Crystal, Space group, System, Theory, Remark, Result, observed
monoclinic ordered Cd0.5Hg0.5S0.625Te0.375, Pm, "V_S^0 center (site 4 of 5), 32-atom cell, from the pure elements", PET-OMat-S+D3(BJ) (machine-learned potential), -, energy of formation 1.2 eV, -
Al5GaS6, Cm, -, HSE06+D3(BJ), doubtful: it includes the strain energy of another functional's geometry, "energy of mixing ΔE_mix (reference states: GaS and AlS, both in space group C2/m) 1.553 meV atom⁻¹", -
Ba4Si2Te5S3, P1, -, r²SCAN, -, ρ 4.461 g/cm³; average nearest-neighbor distance 2.549 Å; length of lattice vector a 6.991 Å; length of lattice vector b 7.040 Å; unit-cell parameter c 10.88 Å; mean nearest-neighbour (NN) separation for sulfur 2.126 Å, -
orthorhombic Rb2CuCl2Br2, Cmce, "(100) surface plane, 8.1 Å film", LDA+U, doubtful: it includes the strain energy of another functional's geometry, surface energy γ 0.1 J/m², -
trigonal Mo5Cr3N8, P3m1, "S_N center (site 7 of 8), 4.17% S", PBEsol, -, density of states N(E) averaged over approximately EF ± 0.4 eV 0.555 states/eV per atom, -
tetragonal VCo9Al2, P4/mmm, "Al_V^0 center, 48-atom cell", r²SCAN, doubtful: two programs disagree under PBEsol, total spin magnetic moment of the cell 46.55 μB, -
Sc2TeS, R3m, "neutral S vacancy, 28-atom cell", LDA, -, density of states N(E) averaged over approximately EF ± 0.4 eV 0.514 states/eV per atom, -
Ta2WSe4Te2, P3m1, "neutral Te vacancy (site 2 of 2), 36-atom cell, from the pure elements", BEEF-vdW, doubtful: it includes the strain energy of another functional's geometry, energy of formation 1.9 eV, -
trigonal Ga2AlN3, P31m, "Al_i^0 center, 36-atom cell, from the pure elements", PBEsol, -, energy of formation 7.9 eV, -
tetragonal Sc2CoSi2, P4/mbm, -, PBEsol, -, softest optical mode frequency at q = 0 (negative if unstable) 25.99 1/cm, -
cubic Pd7Te, Fm-3m, "Pd_Te^0 center, 32-atom cell, Te-rich", PBEsol, -, energy of formation 1.0 eV, -
W2Ir9Pt, P4/mmm, "neutral W-on-Ir antisite (site 3 of 4), 48-atom cell", HLE17, -, density of states N(E) averaged over approximately EF ± 0.4 eV 0.772 states/eV per atom, -
Pt8Al, I4/mmm, "(100) surface, 16.5 Å film", r²SCAN, -, E_vac − EF 5.1 eV, -
monoclinic ordered InP0.25As0.75, Cm, "(010) surface plane, 6.4 Å film", PBEsol, -, EA 4.6 eV, -
monoclinic ZrAg5, C2/m, "Cu_Ag center (next to 12 Ag), 1 in 30", PBEsol, -, density of states N(E) averaged over approximately EF ± 0.4 eV 0.440 states/eV per atom, -
tetragonal Sr3Rh4Bi4, I-42m, "Cu_Rh center, 1 in 12", PBEsol, -, ΔE_sub 0.4 eV, -
ZnAl2O4 spinel, Fd-3m, "Ir substituting for Al, 1 in 8", PBEsol, -, calculated largest energy gap near the Fermi level 1.754 eV; calculated energy gap between occupied and unoccupied states 1.754 eV, -
orthorhombic Ni2AgSn, Ama2, "(010) surface plane, 9.6 Å film", PBEsol, -, E_vac − EF 4.6 eV, -
Cd2ZnSeTe2, Cm, -, HSE06, -, mean atomic volume 31 Å3/atom, -
tetragonal ordered Cd0.2Zn0.8S0.2Se0.8, I-4m2, "V_Zn^0 center (next to 4 Se), 30-atom cell", PBEsol, -, calculated largest energy gap near the Fermi level 1.106 eV; calculated energy gap between occupied and unoccupied states 0.000 eV, -
monoclinic molybdenum ditelluride, -, -, rev-vdW-DF2, -, mean atomic volume 26 Å3/atom, MoTe2 (P63/mmc): volume 24.96 Å³/atom (diffraction)
trigonal In3AlN3As, P3m1, "Sn_As center, 1 in 4", PBEsol, -, ΔE_sub 1.7 eV, -
BaPb2PdO4, I4/mmm, -, PBEsol, -, optical reflectance for 589 nm light 34.03 %; optical constant n at 589 nm 3.593; Im(ñ) at 589 nm 0.832; optical constant n at 193 nm 1.179; Im(ñ) at 193 nm 1.778, -
tetragonal V2NbTa2C5, I4/mmm, "(110) surface plane, 4.3 Å film", HSE06, -, calculated energy band gap 0.0 eV, -
skutterudite BaRu4Sb12, -, "Os_Ru center, 1 in 8", HSE12, -, density of states N(E) averaged over approximately EF ± 0.4 eV 0.451 states/eV per atom, -
monoclinic ordered RhAs0.5Sb0.5, P21/c, "(001) surface plane, 5.8 Å film", r2SCAN+SOC, -, density of states N(E) averaged over approximately EF ± 0.2 eV 0.683 states/eV per atom, -
tetragonal Al2CS, P-4m2, "Sn_Al center, 1 in 16", r²SCAN, doubtful, ΔE_sub 2.6 eV, -
cubic Zn2SeO3, Pn-3m, -, r²SCAN, -, density of states N(E) averaged over approximately EF ± 0.4 eV 0.802 states/eV per atom, -
orthorhombic calcium zirconium oxide, -, "C_O center (3-fold site), 1 in 24", r²SCAN, doubtful: two programs disagree under PBEsol, largest on-site spin moment 1.179 μB, -
hexagonal AuBi, P63/mmc, "(10-10) surface plane, 7.9 Å film", HSE06, doubtful, density of states N(E) averaged over approximately EF ± 0.2 eV 0.240 states/eV per atom, -
hexagonal TaRh2, P63/mmc, "V_Rh^0 center (11-fold site), 36-atom cell", PBEsol, -, density of states N(E) averaged over approximately EF ± 0.4 eV 0.698 states/eV per atom, -
tetragonal Ir2CoNiAl4, P4/mmm, "Ag_Ni center, 1 in 4", HSE06, -, density of states N(E) averaged over approximately EF ± 0.4 eV 0.210 states/eV per atom; spin polarization around the Fermi energy 28.43 %; total spin magnetic moment of the cell 4.449 μB; largest on-site spin moment 1.480 μB, -